Q: What does HISS+SOC give for La2Rh2Sb (No. 71)?
A: The theoretical band gap is 0.0 eV.

Task: estimate the PBEsol result for ScNi4Au (F-43m) (+3.6% uniaxial strain along [111], other dimensions held).
Answer: theoretical band gap 0.0 eV

In the lab, As2Se3 (amorphous) at ambient pressure shows an optical gap of 1.8 eV (300 K, optical absorption).
Task: estimate the HSE06+D3 result for As2Se3 (No. 164) (under 1 GPa) (remark: doubtful: two programs disagree under rev-vdW-DF2).
Answer: theoretical band gap 0.9 eV

Experiment gives CaSnO3 (Pnma) a band gap of 4.6 eV (powder, diffuse reflectance).
Task: estimate the HSE06 result for cubic CaSnO3.
Answer: theoretical band gap 3.5 eV